Ni$_2$CuAl$_3$ (Cmmm, #65) was studied in LDA, where its atomic volume equals 11.6 Å3/atom.

AgScSiSe4 (I-4) was studied in WC, where its atomic volume equals 24.7 Å3/atom.

Within BEEF-vdW, MgCdHg$_3$S$_5$ (R3m, #160) (-3% biaxial strain in the (10-10) plane) is found to have an atomic volume of 25.8 Å3/atom.

Within r²SCAN0, Ca$_2$AsCl (P4/mmm, #123) is found to have an atomic volume of 25.6 Å3/atom.

Within r²SCAN-L, RhPt$_2$Pd (P4/mmm, #123) is found to have an atomic volume of 15.2 Å3/atom.

Sn2Ge3S2Se3 (R3m) was studied in r²SCAN, where its atomic volume equals 24.6 Å3/atom.

IrPTe (P2$_1$3, #198) was studied in LAK, where its atomic volume equals 19.1 Å3/atom.

In the lab, ScPd2Ga (Fm-3m) shows a volume of 15.97 Å³/atom (diffraction). Within MACE-MPA-0 (machine-learned potential), ScPd$_2$Ga (P6$_3$/mmc, #194) is found to have an atomic volume of 17.6 Å3/atom.